Computed values

With DFT (LDA), we obtain for SiGe [R-3m, rhombohedral] ((11-20) in-plane biaxial strain of -0.5%) a cell volume per atom of 20.4 A^3/atom.
As measured, PdSb (P63/mmc) at ambient pressure has a volume of 20.10 Å³/atom (diffraction). With DFT-PBE, we obtain for sudburyite (PdSb) [P63/mmc] (at 4 GPa) a cell volume per atom of 20.4 A^3/atom.
With r2SCAN+rVV10, we obtain for Ge2SSe [P1, triclinic] a cell volume per atom of 22.5 A^3/atom.
Experiment gives InGaO3 (P63/mmc) a volume of 11.42 Å³/atom (diffraction). Calculations on InGaO3 [R32] with PET-MAD-S 1.6 (machine-learned potential) yield a cell volume per atom of 11.1 A^3/atom.
Measurements on NbS (P-6m2) find a volume of 15.55 Å³/atom (diffraction). With MS2, we obtain for NbS [P-6m2, hexagonal] a cell volume per atom of 15.5 A^3/atom.
With DFT-r2SCAN, we obtain for Mg3CdS2Te2 [Cmm2, orthorhombic] a cell volume per atom of 28.2 A^3/atom.
Calculations on Ti2WGe6 [C222] (-3% biaxial strain in the (001) plane) with DFT-r2SCAN yield a cell volume per atom of 14.7 A^3/atom.
Calculations on B3 MgSe with PBE+D4 yield a cell volume per atom of 26.6 A^3/atom.
Measurements on unstrained Zr (P63/mmc) find a volume of 23.28 Å³/atom (diffraction). Calculations on hcp Zr (uniaxial [0001] strain of +1%) with EAM (force field) yield a cell volume per atom of 23.5 A^3/atom.
Calculations on CSi3 [R3m, rhombohedral] ((0001) in-plane biaxial strain of -1.2%) with MACE-MPA-0 (machine-learned potential) yield a cell volume per atom of 14.4 A^3/atom.
In the lab, ZnNi (P4/mmm) shows a volume of 12.19 Å³/atom (diffraction). Calculations on tetragonal ZnNi with DFT-r2SCAN yield a cell volume per atom of 11.6 A^3/atom.
Calculations on Pt2Rh [Immm, orthorhombic] with DFT-PBE yield a cell volume per atom of 15.1 A^3/atom.
With PET-MAD-S 1.6 (machine-learned potential), we obtain for Cd2RbAsS [I-4m2, tetragonal] a cell volume per atom of 31.8 A^3/atom.
Calculations on NiMnFe2B4 [Pm, monoclinic] with MACE-MPA-0 (machine-learned potential) yield a cell volume per atom of 7.8 A^3/atom.
With MACE-MPA-0 (machine-learned potential), we obtain for TiSc2N2O2 [P-6m2, hexagonal] a cell volume per atom of 11.9 A^3/atom.
As measured, Rh3Nb (Pm-3m) has a volume of 14.43 Å³/atom (diffraction). With RPBE, we obtain for L12 Rh3Nb a cell volume per atom of 15.0 A^3/atom.